Simulation summary

Formula; Space group; Functional; Result; measured
intermetallic Sr3LaPt8; R3m; r2SCAN meta-GGA; formation energy -1.0 eV per atom; -
Li2Pt3B; P4332; r2SCAN meta-GGA; "CIELAB lightness L* 81; a* -2; b* 3; CIELAB chroma C* 3"; -
Sc3Au4Si4 (scandium gold silicide); Immm; r2SCAN meta-GGA; "σ_abs/V for a small spherical nanoparticle in water at λ = 400–700 nm 12 μm²/μm³; σ_abs/V for a small spherical nanoparticle in water at λ = 700–1350 nm 4.3 μm²/μm³"; -
C30H30N2O16Y2; P-1; r²SCAN+rVV10; E(VB) − E(VB−1) 0.01 eV; -
AgAsSe2; R-3; r²SCAN+rVV10 shifted to the HSE06 gap; "calculated absorption threshold measured from the band-gap energy 0.19 eV; photon energy at which the direct absorption coefficient reaches 10 μm⁻¹ 2.35 eV; direct optical absorption coefficient α at λ = 589 nm 2.9 per μm; maximum theoretical PV efficiency for a 0.5-micrometer-thick absorber (direct absorption only) 23.5 %"; -
C12H9CdN3O4; P-1; r²SCAN+rVV10; "Cd-site Vzz 12.0 ×10²¹ V/m²; EFG asymmetry (Cd) 0.51"; -
WAcO4Br; C2/m; r²SCAN shifted to the HSE06 gap; "long-wavelength refractive index 1.86; high-frequency dielectric constant 3.45; optical constant n at 589 nm 1.89; Δn (long-wavelength limit) 0.102; Δn at 589 nm 0.111; Vd 35"; -
intermetallic La2Pd4Al5; Fmmm; r2SCAN meta-GGA; V/N 19 Å³/atom; -
Sc2NiGa3; Cm; r2SCAN meta-GGA; "σ_abs/V for a small spherical nanoparticle in water at λ = 400–700 nm 14 μm²/μm³; σ_abs/V for a small spherical nanoparticle in water at λ = 700–1350 nm 5.7 μm²/μm³"; -
La2PdGa12; P4/nbm; r2SCAN meta-GGA; ρλ along the worst axis 58.5 ×10⁻¹⁶ Ω m²; -
Ag5AsO6; C2/m; r2SCAN meta-GGA; "σ_abs/V for a small spherical nanoparticle in water at λ = 400–700 nm 17 μm²/μm³; σ_abs/V for a small spherical nanoparticle in water at λ = 700–1350 nm 17 μm²/μm³"; -
Au2Ga2Sb; P63/mmc; r2SCAN meta-GGA; "modulus of elasticity in shear 18.4 GPa; Young's modulus 51.6 GPa; negative ratio of transverse to axial strain 0.40; crystal density 10.4 g/cm^3; modulus of hydrostatic compression 87.7 GPa; universal elastic anisotropy index 1.1"; -
Ca2Pd4ZnSn3; P-4m2; r2SCAN meta-GGA; bulk modulus 84 GPa; -
KC4O2F2; P2/c; r²SCAN shifted to the HSE06 gap; "photon energy at which the direct absorption coefficient reaches 1 μm⁻¹ 5.38 eV; calculated absorption threshold measured from the band-gap energy 0.10 eV; photon energy at which the direct absorption coefficient reaches 10 μm⁻¹ 5.43 eV; direct optical absorption coefficient α at λ = 589 nm 0.00 per μm; maximum theoretical PV efficiency for a 0.5-micrometer-thick absorber (direct absorption only) 0.0 %"; -
Ni2Cu8Au; C2/m; r2SCAN meta-GGA; "Re(ε) at 633 nm -12; imaginary part of the dielectric function at 633 nm 16"; -
La4Ti3O12 (lanthanum titanium oxide); P-1; HSE06 hybrid DFT; "calculated min. direct gap 3.46 eV; calculated E_gap with SO coupling 3.43 eV"; La4Ti3O12 (R-3): band gap = 3.95 eV (powder, diffuse reflectance onset)
CuBaTe2S4; I-42m; r2SCAN meta-GGA; "n(Te 5p) per atom summed over filled states 3.6; centroid of the occupied Te 5p PDOS (EF = 0) -3.55 eV; n(S 3p) per atom summed over filled states 4.8; centroid of the occupied S 3p PDOS (EF = 0) -3.15 eV"; -
Pd5Pt4Al4; I4/m; r2SCAN meta-GGA; "modulus of elasticity in shear 54.5 GPa; Young's modulus 149 GPa; negative ratio of transverse to axial strain 0.37; crystal density 12.5 g/cm^3; modulus of hydrostatic compression 193 GPa; universal elastic anisotropy index 0.17"; -
intermetallic SrCaAu; Pnma; r2SCAN meta-GGA; "mean Bader basin volume V_Bader of Sr 23.8 Å3; mean Bader basin volume V_Bader of Ca 17.6 Å3; mean Bader basin volume V_Bader of Au 53.3 Å3"; -
Bi2FeF8 (bismuth iron fluoride); C2/m; r²SCAN+U; "elastic constant C11 117 GPa; elastic constant C12 23.2 GPa; elastic constant C13 46.5 GPa; elastic constant C22 176 GPa; elastic constant C23 60.9 GPa; elastic constant C33 99.2 GPa"; -
SnCs2Se2S; C2/m; r²SCAN+rVV10; formation energy -1.1 eV per atom; -
MgMnV(PO4)2F2; P-1; r²SCAN+U; "electron DOS effective mass 18 m0; conduction-band effective DOS at 300 K 2e+21 per cm³; energy offset of the next same-spin conduction band 0.09 eV; hole effective mass 1.9 m0; valence-band density-of-states effective mass 3.6 m0; VB effective density of states at 300 K 1.7e+20 per cm³"; -
intermetallic Ba12Ir2Au5; C2/m; r2SCAN meta-GGA; "mean Bader basin volume V_Bader of Ba 37.7 Å3; mean Bader basin volume V_Bader of Ir 40.1 Å3; mean Bader basin volume V_Bader of Au 54.0 Å3"; -
Y3PdGa3Ge2 (yttrium palladium gallium germanide); P-62m; r2SCAN meta-GGA; "unscreened Drude plasma energy 3.44 eV; lowest bulk plasmon energy 14.73 eV; solar absorptance αs (opaque) 46 %; luminous transmittance of a 10 nm thick film 20 %; spectral width of the indefinite-permittivity range 0.00 eV; interband ε2 averaged over 800–2500 nm 24"; -
CaPd2Bi; Fm-3m; r2SCAN meta-GGA; "ωp 5.24 eV; rms Fermi velocity ⟨v_F²⟩^(1/2) 7.22 ×10⁵ m/s; ρλ 13.5 ×10⁻¹⁶ Ω m²"; -
Ta14AuS2 (tantalum gold sulfide); R-3; r2SCAN meta-GGA; "interband part of Im ε(ω) at a photon energy of 0.5 eV 88; interband part of Im ε(ω) at a photon energy of 0.75 eV 55; interband part of Im ε(ω) at a photon energy of 1 eV 40; interband part of Im ε(ω) at a photon energy of 1.25 eV 41; interband part of Im ε(ω) at a photon energy of 1.5 eV 34; interband part of Im ε(ω) at a photon energy of 2 eV 27"; -
Sr4Pd4O11 (strontium palladium oxide); Pm; r2SCAN meta-GGA; magnetic moment per atom 0.0 μB per atom; -
RbNaPtP2 (rubidium sodium platinum phosphide); Cmcm; r2SCAN meta-GGA; "electron effective mass along [001] 0.087 m0; electron effective mass me* along the b direction 0.67 m0; electron effective mass along [100] 0.69 m0"; -
Bi2(SO4)(TeO3)2; C2/c; HSE06 hybrid DFT; "calculated min. direct gap 5.03 eV; calculated E_gap with SO coupling 4.53 eV; calculated spin-orbit-corrected direct band-gap energy 4.59 eV"; -
Ca3MnN4 (calcium manganese nitride); Pnma; HSE06 hybrid DFT; magnitude of the largest Mn magnetic moment within atomic spheres 0.89 μ_B; -
intermetallic Ca2Au2Ga3; C2/m; r2SCAN meta-GGA; "unscreened Drude plasma energy 4.76 eV; minimum unscreened plasma energy over polarizations 4.00 eV; lowest bulk plasmon energy 12.70 eV; plasmonic FOM (−Re ε/Im ε) at 633 nm 0.68; solar absorptance αs (opaque) 32 %; luminous transmittance of a 10 nm thick film 26 %"; -
SrCuPuO5 (strontium copper plutonium oxide); C2/c; r2SCAN meta-GGA; "site-resolved magnetic moment (Cu) -0.32 μ_B; site-resolved magnetic moment (Pu) 1.53 μ_B"; -